DFT results

- Cs3CoCl5 (I4/mcm): PBE volume per atom 36.4 Å^3/atom; vs experimental value: volume = 33.17 Å³/atom (10 K, diffraction)
- K6F7 (potassium fluoride) (P-1): r2SCAN+rVV10 volumetric mass density 2.43 g/cc, energy relative to the most stable decomposition products 30 meV per atom, energy of cohesion 3.64 eV atom⁻¹
- H2Si3O5 (I-4): PBE volume per atom 25.3 Å^3/atom
- Rb2AgBiCl6 (I4/m): the RPA on formation and cohesion (on PBEsol's orbitals) formation energy from exact exchange plus RPA correlation (EXX+RPA) -1.46 eV atom⁻¹, atomisation energy per atom within the random phase approximation (RPA) 2.77 eV atom⁻¹
- Na2CdSnSe4 (sodium cadmium tin selenide) (I-4): r2SCAN+rVV10 net magnetization 0.00 μB per atom
- K2Pd3Se4 (potassium palladium selenide) (Fddd), spin polarization neglected: r²SCAN volumetric mass density 5.10 g/cc, energy of cohesion 3.49 eV atom⁻¹
- Mn2Al intermetallic (I4/mmm): r²SCAN largest local moment 3.12 μ_B, magnetization 0.00 T, magnitude of the spin polarisation P at the Fermi energy 0.0 %, energy change from FM to the most stable non-FM ordering -41 meV per magnetic atom
- Zr6CuBi2 intermetallic (P-62m): r²SCAN volume per atom 22.4 Å^3/atom
- BiNiReO6 (bismuth nickel rhenium oxide) (P-1): r2SCAN+U volume per atom 15.3 Å^3/atom
- Pt3CuB (R-3c): r²SCAN volume per atom 13.6 Å^3/atom
- Sc6BeZnN2 (Fm-3m): r²SCAN compression modulus 114 GPa
- tetragonal BaC2 (I4/mmm): r2SCAN+rVV10 volume per atom 22.8 Å^3/atom